Computed values

[r²SCAN+rVV10] Sr2SbBr in R-3m: mean atomic volume = 36.1 Å^3/atom
[r²SCAN] SrZnAl3 in I4mm: incompressibility = 61 GPa
[r²SCAN+rVV10] Ca2SbI in R-3m: magnetic moment = 0.00 Bohr magnetons per atom
[phonons at Γ and the response to a field (r²SCAN)] Mg3CdS4 in P-43m: AMSET input static dielectric constant ε0 = 6.9, effective polar optical phonon energy = 45 meV
[r²SCAN+rVV10] Cs2AgYCl6 in Fm-3m: magnetic moment = 0.00 Bohr magnetons per atom
[phonons alone in PBEsol, at 300 K] Hf2CN in R-3m: electron λ_mfp(300 K) = 10.5 nm
[anisotropic Eliashberg theory in r²SCAN] RhH2 in Fm-3m: superconducting transition temperature from anisotropic Eliashberg theory with the r2SCAN functional = 0.4 K
[GGA-PBEsol] Na2Mg(CO3)2 in R-3, temperature: 300: κL in the highest-conductivity direction (BTE, PBEsol, 300 K) = 2.97 W/m-K, PBEsol Boltzmann-transport lattice thermal conductivity κl along the lowest-κ direction at room temperature = 2.15 W/m-K, κL,max/κL,min at room temperature from the PBEsol phonon BTE = 1.38, κl,avg (300 K, isotopically pure, BTE, PBEsol) = 2.71 W/m-K, mean relative phonon linewidth at room temperature (BTE, PBEsol) = 4.4 %, Λ50 (PBEsol phonon BTE, 300 K) = 6.4 nm
[r²SCAN] LiSbF6 in Fm-3m: calculated band gap Eg = 6.10 eV
[r²SCAN+rVV10] Ca2SbCl in R-3m: mean atomic volume = 29.4 Å^3/atom
[r²SCAN+rVV10] CsPbI3 in Cmcm: mean atomic volume = 44.9 Å^3/atom [expt.: CsPbI3 (Pnma): volume 44.51 Å³/atom (295 K, diffraction)]
[r²SCAN+D4] ScOBr in C2/m: mean atomic volume = 19.8 Å^3/atom [expt.: ScOBr (Pmmn): volume 20.36 Å³/atom (293 K, diffraction)]
[anisotropic Eliashberg theory in PBEsol] delta-NbH2: anisotropic Eliashberg Tc = 0.6 K
[DD-r²SCANH with spin-orbit coupling] KAg2TaSe4 in Ama2: lowest direct band-to-band transition energy minus band gap in DD-r2SCANH = 0.02 eV
[r²SCAN+rVV10] Cs2KYI6 in Fm-3m: shear modulus G = 5 GPa, Young's modulus (Y) = 14 GPa
[PBEsol, fully quasi-harmonic] L12 LuAl3: direction-averaged CLTE (PBEsol, full QHA, T = 300 K) = 14.6 ppm/K
[r²SCAN+rVV10] Sr2TaN3 in C2/c: magnetic moment = 0.00 Bohr magnetons per atom
[r²SCAN] half-Heusler LiAlSi: crystallographic density Dx = 1.99 g/cc, decomposition energy (negative if stable) = -102 meV/atom, cohesive energy = 3.53 eV per atom
[r²SCAN+rVV10] KNaTe in P63/mmc (remark: without LO-TO splitting): highest Γ-point phonon frequency = 189 cm^-1
[HSE] MgHg3Te4 in P-43m: calculated band gap Eg = 0.77 eV
[r²SCAN, of the electrons alone, at long wavelengths] Cs3BiF6 in Fm-3m: optical refractive index = 1.510, birefringence magnitude = 0.000
[r²SCAN] LiZnSb in P4/nmm: formation enthalpy = -0.39 eV per atom
[r²SCAN+rVV10] cubic perovskite RbPbBr3: mean atomic volume = 40.5 Å^3/atom
[HSE] wurtzite-stannite Cu2MgSnS4: calculated smallest valence-to-conduction band separation at the same k-point = 1.54 eV [expt.: Cu2MgSnS4 (I-42m): band gap 1.6 eV]